DFT results

Calculations on Al2S3 [Imm2] with HSE yield a calculated bandgap energy of 3.09 eV. Experimentally, Al2S3 (P61) has a band gap of 4.1 eV.
With r²SCAN, we obtain for TlCuSe [P63/mmc] (remark: doubtful: the gap is so narrow that the bands may be crossed or inverted) a calculated bandgap energy of 0.11 eV. Experimentally, TlCuSe (P4/nmm) has a band gap of 0.56 eV (polycrystal, doped, Arrhenius fit of Hall carrier density).
Calculations on beta-BiFeO3 [Pnma] (at 6 GPa) with GGA-PBEsol (remark: not the ground state) yield a calculated bandgap energy of 0.00 eV.
Calculations on ZnGa2SSe3 [P1] with mBJ yield a calculated bandgap energy of 2.80 eV.
Calculations on HfCo2Ga [Fm-3m] with LDA yield a calculated bandgap energy of 0.00 eV.
With WC, we obtain for Ba2BiBr [R-3m] a calculated bandgap energy of 0.69 eV.
Calculations on CoZr4N5 [I4/m] (FM state) with HISS yield a calculated bandgap energy of 0.00 eV.
Calculations on In2Al5P3As4 [R3m] (pressurized to 3 GPa) with EV93 yield a calculated bandgap energy of 1.20 eV.
Calculations on MgCdB4 [Pmmm] with GGA-PBEsol yield a calculated bandgap energy of 0.00 eV.
Calculations on CrAu2 [Pnma] (pressurized to 3 GPa) with GGA-PBEsol yield a calculated bandgap energy of 0.00 eV.
Calculations on La4SnSe3 [I4/mmm] (-2.25% [110] uniaxial strain) with rSCAN yield a calculated bandgap energy of 0.00 eV.
Calculations on CuF2 [P42/mnm] with HSE yield a calculated bandgap energy of 0.00 eV.
Calculations on Pd2In3 [P-3m1] (ε_biax = -2.4% in the (0001) plane) with GGA-PBEsol yield a calculated bandgap energy of 0.00 eV.
Calculations on MnNi3 [Pmmn] with GGA-PBEsol yield a calculated bandgap energy of 0.00 eV. In the lab, MnNi3 (ordered fcc, Pm-3m) shows a band gap of 0 eV (metallic, no gap).
Calculations on TaHf7 [I4/mmm] (on the lattice of TaNb7) with HSE yield a calculated bandgap energy of 0.00 eV.
With HSE12, we obtain for CaTl2Bi2 [P63/mmc] a calculated bandgap energy of 0.00 eV.
Calculations on MnCoAl4O8 [F-43m] with HSE (remark: not the ground state) yield a calculated bandgap energy of 4.37 eV.
With HSE, we obtain for Sr2NiSO6 [I4/m] a calculated bandgap energy of 2.76 eV.
Calculations on CO2 [P42/mnm] (at 2 GPa) with HSE06+D3 yield a calculated bandgap energy of 8.42 eV.
With HSE06+D3, we obtain for AgCN [R3m] a calculated bandgap energy of 4.68 eV.
Calculations on Lu3As2Se [P-3m1] with WC yield a calculated bandgap energy of 0.00 eV.
Calculations on Sr4PBiS [I4mm] (at 1 GPa) with DD-r²SCANH yield a calculated bandgap energy of 1.35 eV.
With GGA-PBEsol, we obtain for HfFe5 [F-43m] a calculated bandgap energy of 0.00 eV.
With PBEsol+DMFT, we obtain for SrMoF6 [Fm-3m] a calculated bandgap energy of 1.21 eV.
With rev-vdW-DF2, we obtain for Au2SiO3 [P21/m] a calculated bandgap energy of 1.25 eV.
With r²SCAN+D3(BJ)-ATM, we obtain for C6H4BrNO [P21] a calculated bandgap energy of 0.93 eV.
With GGA-PBEsol, we obtain for Ca4Ti3O10 [I4/mmm] a calculated bandgap energy of 1.81 eV.
Calculations on C7H3F2N [P21/m] (pressurized to 4 GPa) with DSH yield a calculated bandgap energy of 5.68 eV.
Calculations on AlAsSSe3 [P1] (+1.6% strain along the [010] axis, no transverse cell relaxation) with OFR2 yield a calculated bandgap energy of 0.85 eV.
Calculations on Ag2ZnSiSSe3 [Cm] (+1.2% biaxial strain in the (001) plane) with B3LYP yield a calculated bandgap energy of 2.18 eV.
Calculations on TaAsP [P2/c] with r²SCAN-L yield a calculated bandgap energy of 0.00 eV.
With rVV10, we obtain for In3VO7 [R3m] (ε_biax = -1% in the (0001) plane) a calculated bandgap energy of 2.48 eV.